DFT results

compound	space group	measured	functional	remark	result
BaMn2Sb2	I4/mmm	ordered moment 3.83 μB (for Mn, at 6 K, by neutron diffraction, on a single crystal)	revTPSS	-	Mn spin moment 3.82 μB
pyrite-type MnTe2	-	ordered moment 4.28 μB (for Mn, 4 K, neutron diffraction)	r²SCAN+D3	D3 may have made this false	Mn spin moment 4.35 μB
tetragonal Mn2B	#140	-	LAK	-	Mn spin moment 2.89 μB; B spin moment 0.00 μB
pyrophanite (MnTiO3)	R-3	ordered moment 4.6 μB (for Mn, neutron diffraction)	revPBE	-	Mn spin moment 3.98 μB